Simulation summary

FePd2Rh (I-4m2) by v2-sregTM → magnetic moment 1.05 μB/atom
Ca2TaIr4Si3 (P-4m2) by r²SCAN → density of states within about 0.2 eV of the Fermi level 0.551 states/eV per atom, shear modulus (Hill average) 64.18 GPa, Young's modulus (Hill average) 170.0 GPa, elastic constant C11 221.8 GPa, elastic constant C12 143.8 GPa, elastic constant C13 117.6 GPa
Mo<sub>3</sub>HfS<sub>6</sub>Te<sub>2</sub> (P3m1, no. 156) by LDA (VWN) → density of states within about 0.4 eV of the Fermi level 0.182 states/eV per atom
NiPt<sub>2</sub>Ta (I4/mmm, no. 139) by r2SCAN-L → density of states within about 0.2 eV of the Fermi level 0.432 states/eV per atom, mean Fermi velocity 4.642 10⁵ m/s, energy relative to the Pmmn structure 14.08 meV/atom
Mn<sub>2</sub>CaO<sub>8</sub> (P-3m1, no. 164) by HLE17 → electron effective mass 2.26 m_e
Pt<sub>3</sub>VSe<sub>5</sub>Te<sub>3</sub> (P3m1, no. 156) by rVV10 → formation energy -0.35 eV/atom
TiInCu<sub>2</sub>NaSe<sub>4</sub> (P-42m, no. 111) by r²SCAN → volume 26.6 Å³/atom
AuFeHfSi<sub>2</sub> (I-4m2, no. 119) by GGA-PBEsol → density of states within about 0.2 eV of the Fermi level 0.601 states/eV per atom, shear modulus (Hill average) 72.20 GPa, Young's modulus (Hill average) 191.8 GPa, elastic constant C11 257.5 GPa, elastic constant C12 152.9 GPa, elastic constant C13 136.5 GPa
Nb<sub>2</sub>Mg<sub>4</sub>O<sub>9</sub> (P6<sub>3</sub>/m, no. 176) by r²SCAN → electron effective mass 1.17 m_e
RhRbS<sub>2</sub> (R3m, no. 160), fixed CsRhS<sub>2</sub> cell by r²SCAN → shear modulus (Hill average) 31.31 GPa, Young's modulus (Hill average) 78.15 GPa, elastic constant C11 117.2 GPa, elastic constant C12 35.63 GPa, elastic constant C13 21.70 GPa
TiCaF<sub>6</sub> (Fm-3m, no. 225), (001)-plane biaxial strain: +2% by WC → computed smallest direct gap 4.782 eV
Zr<sub>4</sub>N (Cmce, no. 64) by GAM (remark: doubtful: it includes the strain energy of another functional's geometry) → formation energy -0.50 eV/atom
ordered Mg<sub>0.25</sub>Hg<sub>0.75</sub>Se<sub>0.5</sub>Te<sub>0.5</sub> (Cmm2, no. 35) by B1WC → computed smallest direct gap 0.667 eV
Pt<sub>3</sub>NbS<sub>3</sub>Se<sub>5</sub> (P3m1, no. 156) by r2SCAN+D3(BJ) → volume 20.7 Å³/atom
NbHfS<sub>2</sub>Te<sub>2</sub> (P3m1, no. 156) by vdW-DF → computed band gap 0.00 eV
ordered CoPSe<sub>0.75</sub>S<sub>0.25</sub> (R3, no. 146) by PET-OMat-S (machine-learned potential) → formation energy -0.48 eV/atom
InGaAlSb3 (Cm), +3% uniaxial strain along [001] by GGA-PBEsol → volume 30.9 Å³/atom
Cu<sub>4</sub>PtNb (F-43m, no. 216), (001)-plane biaxial strain: +2.4% by r²SCAN → density of states within about 0.2 eV of the Fermi level 0.574 states/eV per atom, energy relative to the unstrained cell 14.38 meV/atom, mean in-plane stress, positive in tension 7.387 GPa
Ni3Ga (I4/mmm), -1.5% uniaxial strain along [110] by r2SCAN+rVV10+SOC (remark: doubtful: the average over energy may be far from the value at the Fermi level itself, and can even change the other way) → density of states within about 0.2 eV of the Fermi level 1.316 states/eV per atom
SiCl<sub>2</sub>F<sub>3</sub>I (Cmce, no. 64), under 0.5 GPa pressure by HSE06+D3 (remark: doubtful: it relaxed to a cell whose proportions differ from the given one's by over 8%) → volume 22.8 Å³/atom
SrCo2B2 (Fddd) by GGA-PBEsol → formation energy -0.27 eV/atom
ZnMo (I4/mmm, no. 139), (100)-plane biaxial strain: -1% by HSE → density of states within about 0.2 eV of the Fermi level 0.249 states/eV per atom, energy relative to the unstrained cell 3.136 meV/atom, mean in-plane stress, positive in tension -3.446 GPa
CaCu6As2 (P4/mmm), +3.38% shear strain between [110] and [001] by SCAN+rVV10 → density of states within about 0.2 eV of the Fermi level 0.304 states/eV per atom
HgSrGeSe<sub>4</sub> (Ama2, no. 40) by PET-OMAD-S+D3(BJ) (machine-learned potential) → volume 25.8 Å³/atom [experimental value: volume = 27.61 Å³/atom (293 K, diffraction)]
AlCu<sub>2</sub>Nb (P6<sub>3</sub>/mmc, no. 194) by LAK → density of states within about 0.2 eV of the Fermi level 0.289 states/eV per atom
TaAlSe<sub>4</sub> (P2/m, no. 10) by v2-sregTM → density of states within about 0.2 eV of the Fermi level 0.169 states/eV per atom
C8H22N2O20 (P-1), at 4.5 GPa by DSH → computed band gap 7.24 eV [experimental value: C8H22N2O20 (P-1) at ambient pressure: optical gap = 4.01 eV]
Sn<sub>2</sub>Ta (Fddd, no. 70) by SevenNet-0 (machine-learned potential) → bulk modulus 87 GPa
AlFe<sub>3</sub>Ti<sub>2</sub> (P4/mmm, no. 123) by GGA-PBEsol → density 6.657 g/cm³, mean distance to the nearest neighbour 2.490 Å, lattice constant a 2.899 Å, lattice constant c 8.615 Å, mean distance from the Ti site to its 8 nearest neighbours 2.503 Å
HfZrIr2Co2Pb2 (P-4m2) by DFT-LDA (remark: doubtful: it includes the strain energy of another functional's geometry) → formation energy -0.20 eV/atom
Zn<sub>3</sub>Pt<sub>2</sub>Ce (P6/mmm, no. 191), (0001)-plane biaxial strain: -2% by GGA-PBEsol → spin polarisation near the Fermi level 29.48 %, energy relative to the unstrained cell 7.544 meV/atom, mean in-plane stress, positive in tension -3.784 GPa
Pb2SnO4 (Pnma) by SCAN+rVV10 (remark: doubtful: it includes the strain energy of another functional's geometry) → formation energy -1.32 eV/atom